cubic tripotassium antimonide(110) slab, 11.6 Å film | DFT-LDA | CBM depth below vacuum 2.47 eV [experimental value: K3Sb (cubic, Fm-3m): electron affinity = 0.9 eV (p-type photocathode)]
AsIn₃PSb(112̄0) slab in P3m1, 8.7 Å film | GGA-PBEsol | CBM depth below vacuum 3.98 eV
2H-CuScO2 in P63/mmc, (11-20) surface, 6.4 Å film | GGA-PBEsol | CBM depth below vacuum 2.17 eV
Cl₂KTl(101̄0) slab in P3̄m1, 15.0 Å film | SCAN | CBM depth below vacuum 2.26 eV
Mo3Te5Se, sheet | GGA-PBEsol (remark: doubtful) | CBM depth below vacuum 3.63 eV
CdHgS2 in P3m1, (11-20) surface, 8.3 Å film | HSE06@PBE | CBM depth below vacuum 4.30 eV
AlInO₃(112̄0) slab in R3c, 10.3 Å film | DFT-LDA | CBM depth below vacuum 5.15 eV
chalcopyrite CGSe(110) slab in I4̄2d, 4.0 Å film | DFT-LDA | CBM depth below vacuum 3.81 eV [experimental value: CuGaSe2 (I-42d): electron affinity = 4 eV]
bismuth selenide iodide(010) slab in Pnma, 6.3 Å film | HSE06@PBE | CBM depth below vacuum 3.90 eV [experimental value: BiSeI (Pnma): electron affinity = 4.1 eV (film, UPS ionisation energy minus the measured optical gap)]
W3SeS5, sheet | optB88-vdW (remark: doubtful) | CBM depth below vacuum 3.98 eV
elemental silicon(001) slab in C2/m, 17.3 Å film, hydrogen-capped | HSE06@PBE | CBM depth below vacuum 3.80 eV
AlGaN2 in P3m1, (11-20) surface, 9.4 Å film | PBE0@PBE | CBM depth below vacuum 2.78 eV